Computed values

HSE06 predicts that tantalum(IV) sulfide (P21/c) (remark: doubtful: it includes the strain energy of another functional's geometry) has a formation energy of -1.03 eV/atom. In the lab, TaS2 (phase not stated) shows a formation enthalpy of -354 kJ/mol (298.15 K).

SG4 gives Ir7Ni (I4/mmm) an elastic constant C33 of 583.8 GPa, an elastic constant C44 of 240.4 GPa, a Poisson's ratio (Hill average) of 0.265, a longitudinal speed of sound in a polycrystal of 5.517 km/s, a transverse speed of sound in a polycrystal of 3.122 km/s and an elastic Debye temperature of 432.1 K.

r2SCAN predicts that Ga8NAs4Sb3 (R3m) (on the lattice of In8NAs4Sb3) has a density of states within about 0.4 eV of the Fermi level of 0.147 states/eV per atom.

SCAN gives tetragonal InTe (I4/mcm) (+2.4% uniaxial strain along [001], other dimensions held) a calculated band gap of 0.19 eV. When unstrained InTe (I4/mcm) is measured, the band gap is 0.22 eV (polycrystal, optical absorption).

PBEsol gives Al3Sc9O2 (P-3m1) (-1.2% [11-20] uniaxial strain) (remark: doubtful: the average over energy may be far from the value at the Fermi level itself, and can even change the other way) a density of states within about 0.4 eV of the Fermi level of 0.840 states/eV per atom.

MS2 predicts that Y3MnAl3Ga2 (P-62m) has a net magnetic moment of 0.32 μB/atom.

ωB97X gives SnZn2Se4 (I-42m) a volume of 26.3 Å³/atom.

mBEEF predicts that HfNi2Ru4Zn (Amm2) (-2.25% biaxial strain in the (001) plane) has a density of states within about 0.2 eV of the Fermi level of 0.864 states/eV per atom.

PBEsol predicts that La6O6SeS2 (P-31m) (lattice fixed to that of Yb6O6SeS2) has a calculated smallest direct gap of 2.881 eV.

PET-OMat-S (machine-learned potential) gives Cd3HgTe4 (Fmm2) a volume of 36.5 Å³/atom.

PBEsol gives WKCsBr6 (F-43m) a shear modulus (Hill average) of 7.06 GPa, a Young's modulus (Hill average) of 18.14 GPa, an elastic constant C11 of 20.68 GPa, an elastic constant C12 of 10.78 GPa, an elastic constant C44 of 8.95 GPa and a Poisson's ratio (Hill average) of 0.285.

LDA predicts that Ga4AgNi (P4/mmm) (-1% [001] uniaxial strain) has a density of states within about 0.2 eV of the Fermi level of 0.357 states/eV per atom.